First-principles data

MACE-MPA-0 (machine-learned potential) run on ZrTa₂C₃ [C2/m], +1.5% (001) biaxial strain finished: volume = 12 Å³/atom
revPBE run on TaSi7C8 [R3m] (remark: doubtful: it includes the strain energy of another functional's geometry) finished: formation energy = -0.1 eV/atom
PET-OMAD-S (machine-learned potential) run on Ti₂WVSi₄ [Pmmm] finished: volume = 14 Å³/atom
PBE run on ZrSnO4 [Pnc2] (remark: doubtful) finished: hole mass (harmonic mean over directions) = 2.501 m_e
PBE run on 6H-SiC [P6₃mc], +1.6% (0001) biaxial strain finished: hole mass (harmonic mean over directions) = 0.504 m_e, energy relative to the unstrained cell = 8.580 meV/atom, mean in-plane stress, positive in tension = 8.644 GPa; vs measured: unstrained SiC (6H, P63mc): hole mass 1 m_e (single overall value)
r2SCAN run on α-Cs3Sb2Cl9 [P321] (remark: doubtful: it includes the strain energy of another functional's geometry) finished: formation energy = -1.6 eV/atom
PBEsol run on BaSrNiSbO6 [F-43m] (remark: doubtful) finished: density of states within about 0.2 eV of the Fermi level = 0.180 states/eV per atom
PBE run on In₅AlP₂Sb₄ [P3m1], in the In₅AlAs₂Sb₄ lattice finished: mean distance to the nearest neighbour = 2.714 Å, mean distance from the P site to its 4 nearest neighbours = 2.655 Å
GLLB-SC run on CaSnF₄ [P4/nmm] finished: computed smallest direct gap = 5.759 eV
r2SCAN run on WTeMo₂O₁₂ [P4], -1.5% (100) biaxial strain (remark: doubtful) finished: hole mass (harmonic mean over directions) = 1.781 m_e
BLYP run on anti-NiAs-type NbN, initialized in the P63/mmc phase finished: volume = 11 Å³/atom; vs measured: volume 10.55 Å³/atom (diffraction)
r2SCAN+rVV10 run on Fe₂In [Cmmm] (remark: not the ground state) finished: density of states within about 0.4 eV of the Fermi level = 0.488 states/eV per atom, largest spin moment on one atom = 2.644 μB